With DFT-HSE06, we obtain for LiMgF3 (lithium magnesium fluoride) (space group No. 161) a theoretical least direct gap of 10.12 eV. Calculations on Li6PCl3 (space group C2/m) with DFT-r2SCAN yield a theoretical least direct gap of 2.60 eV. With DFT-HSE06, we obtain for Hg2SbF7 (space group No. 63) a theoretical least direct gap of 3.75 eV. Calculations on Mn2ZnAs2 (space group Cm) with DFT-HSE06 yield a theoretical least direct gap of 1.12 eV. With DFT-HSE06, we obtain for Hg2AsI (space group Pmma) a theoretical least direct gap of 1.01 eV. With HSE06+D3, we obtain for YCu2ScTe4 (yttrium copper scandium telluride) (space group No. 156) a theoretical least direct gap of 1.50 eV and a density of 6.20 g/cm³. Calculations on BaNb6O16 (barium niobium oxide) (space group No. 38) with DFT-HSE06 yield a theoretical least direct gap of 3.76 eV. Calculations on NaLiTe (sodium lithium telluride) (space group No. 216) with DFT-HSE06 yield a theoretical least direct gap of 3.35 eV. Calculations on AlI2Br (space group No. 36) with DFT-HSE06 yield a theoretical least direct gap of 4.26 eV. Calculations on NiCr2S4 (space group C2/m) with DFT-r2SCAN yield a theoretical least direct gap of 0.74 eV. Calculations on ThOS (space group P4/nmm) with DFT-HSE06 yield a theoretical least direct gap of 2.00 eV, a density of 8.80 g/cm³ and an energy above competing phases of -99 meV/atom. As measured, it has an optical gap of 2.22 eV (at an unstated temperature, by optical absorption, on a single crystal) and a density of 8.78 g/cm³ (tetragonal). With DFT-HSE06, we obtain for CsF5 (space group Imm2) a theoretical least direct gap of 4.48 eV.